Computed values

According to HISS, hexagonal Al₅C₃N in P6₃mc, no. 186 (+0.5% uniaxial strain along [11-20]) has a theoretical direct band gap of 2.911 eV.
According to r2SCAN0, monoclinic Ag₂HgGeS₃Te in Cm, no. 8 (remark: doubtful) has a theoretical direct band gap of 1.833 eV.
According to GW (G₀W₀@r2SCAN), BiScO3 in R3c has a theoretical direct band gap of 4.295 eV.
According to AM05, cubic Ba₂ScAsO₆ in Fm3̄m, no. 225 has a theoretical direct band gap of 2.722 eV.
According to hybrid DFT (HSE06), tetragonal platinum sulfide (PtS) in P4₂/m, no. 84 (-0.75% biaxial strain in the (001) plane) has a theoretical direct band gap of 1.356 eV, an elastic strain energy of 1.627 meV per atom and an average in-plane normal stress (+ tensile, − compressive) of -2.046 GPa. As measured, unstrained PtS (P42/mmc) has a band gap of 1.4 eV (powder, diffuse reflectance).
According to mBEEF, Zn6SSe5 in P3m1 has a theoretical direct band gap of 2.143 eV.
At the hybrid DFT (HSE06) level, tetragonal RbBa₂SbO in P4/mmm, no. 123 shows a theoretical direct band gap of 0.718 eV.
According to hybrid DFT (HSE06), ramsdellite TiO₂ (+1.2% biaxial strain in the (100) plane) has a theoretical direct band gap of 4.221 eV, an elastic strain energy of 2.448 meV per atom and an average in-plane normal stress (+ tensile, − compressive) of 2.846 GPa. When unstrained TiO2 (anatase, I41/amd) is measured, the smallest direct gap is 3.5 eV.
According to hybrid DFT (HSE06), ScInAl2N4 in Cm has a theoretical direct band gap of 3.427 eV.
At the WC level, 2H delafossite AgAlO₂ (+1.5% biaxial strain in the (11-20) plane, other dimensions held) shows a theoretical direct band gap of 2.219 eV.
According to r2SCAN+rVV10, monoclinic Bi₂Te₂O₇ in C2/m, no. 12 has a theoretical direct band gap of 3.457 eV.
According to DFT (PBEsol), trigonal GaB₂P₃ in P3m1, no. 156 (+1.6% biaxial strain in the (0001) plane, other dimensions held) (remark: doubtful: the gap is so narrow that the bands may be crossed or inverted) has a theoretical direct band gap of 1.101 eV.
According to hybrid DFT (HSE06), tetragonal lithium magnesium tin selenide (Li₂MgSnSe₄) in I4̄, no. 82 has a theoretical direct band gap of 2.817 eV. As measured, Li2MgSnSe4 (orthorhombic diamond-like, Pmn21) has a band gap of 2.62 eV (powder, 300 K, UV-vis-NIR diffuse reflectance).
According to HSE06+D3(BJ), orthorhombic SeO₂ in Aea2, no. 41 has a theoretical direct band gap of 3.581 eV.
According to DD-RSH-CAM, orthorhombic CaO₄Br₂ in Ccce, no. 68 has a theoretical direct band gap of 5.502 eV.
At the B1WC level, CdHgTe2 in R3m shows a theoretical direct band gap of 0.413 eV.
At the hybrid DFT (HSE06) level, tetragonal LaSc₂O₄I in P4/mmm, no. 123 shows a theoretical direct band gap of 3.288 eV and a directional harmonic mean hole mass ⟨1/m_h*⟩⁻¹ of 0.572 m_e.
According to DFT (r2SCAN), CaTe in Pm-3m has a theoretical direct band gap of 0.254 eV.
According to hybrid DFT (HSE06), tetragonal potassium lanthanum fluoride (KLaF₄) in P4/mmm, no. 123 has a theoretical direct band gap of 9.405 eV.
At the DD-r2SCANH+SOC level, rhombohedral strontium lead fluoride (SrPbF₆) in R3̄, no. 148 (+2.25% shear strain between [1-100] and [11-20]) shows a theoretical direct band gap of 10.21 eV.
According to PBE0-1/3, BAl2N3 in Cc (-1% biaxial strain in the (100) plane) has a theoretical direct band gap of 6.035 eV.
At the AM05 level, cubic Rb₂TeI₆ shows a theoretical direct band gap of 1.466 eV.
According to evGW0@r2SCAN, Na3In2GaO6 in P-31m (-2% uniaxial strain along [0001]) has a theoretical direct band gap of 4.495 eV.
According to HSEsol, chalcopyrite ZnSiP₂ (+1.6% uniaxial strain along [100]) has a theoretical direct band gap of 1.810 eV, an elastic strain energy of 1.600 meV per atom and an applied uniaxial stress (σ > 0 for tension) of 1.813 GPa. Measurements on unstrained ZnSiP2 (chalcopyrite, I-42d) find a smallest direct gap of 2.96 eV (298 K, at Gamma).